CoCuAl2 [P4/mmm] / MACE-MPA-0 (machine-learned potential) / V/N: 12.3 Å^3/atom
ordered Ga0.5Al0.5P [P-4m2] / rSCAN / V/N: 20.5 Å^3/atom
K4HgCS [R3m], under biaxial strain of +2% in the (0001) plane / PBEsol / V/N: 30.8 Å^3/atom
rock-salt PbSe [Fm-3m], -0.8% biaxial strain in the (110) plane / LDA / V/N: 26.8 Å^3/atom; vs expt.: unstrained PbSe (Fm-3m): volume = 28.45 Å³/atom (120 K, diffraction)
ordered SnS1.25Se0.75 [Cm], under biaxial strain of -3% in the (001) plane / PBEsol / V/N: 23.2 Å^3/atom
La4Se3S2O2 [Amm2] / MACE-MPA-0 (machine-learned potential) / V/N: 25.0 Å^3/atom
Sn2BiNbO6 [P4/mmm] / PBEsol / V/N: 14.7 Å^3/atom
t-zirconia / PET-OMat-S (machine-learned potential) / V/N: 11.6 Å^3/atom; vs expt.: volume = 11.16 Å³/atom (diffraction)
BiVO4 [P-4m2] / PBE / V/N: 12.4 Å^3/atom; vs expt.: BiVO4 (Pbcn): volume = 13.51 Å³/atom (diffraction)
alpha-quartz SiO2 [P3121] / Vashishta (force field) / V/N: 12.6 Å^3/atom; vs expt.: volume = 12.56 Å³/atom (diffraction)
ordered Ge0.5Si0.5C [P3m1], under biaxial strain of +3.6% in the (11-20) plane / LDA / V/N: 11.6 Å^3/atom
Ga2NSb [P-4m2] / PBEsol / V/N: 18.7 Å^3/atom
ordered In0.75Al0.25P0.5As0.5 [Cm] / PBEsol / V/N: 25.4 Å^3/atom
Mn3Pb2O9 [Cc] / PBE+U / V/N: 13.7 Å^3/atom
wurtzite zinc telluride [P63mc] / Stillinger-Weber (force field) / V/N: 28.4 Å^3/atom; vs expt.: volume = 27.59 Å³/atom (diffraction)
wurtzite Si0.5Ge0.5, under biaxial strain of -0.8% in the (0001) plane / GFN1-xTB (tight binding) / V/N: 22.9 Å^3/atom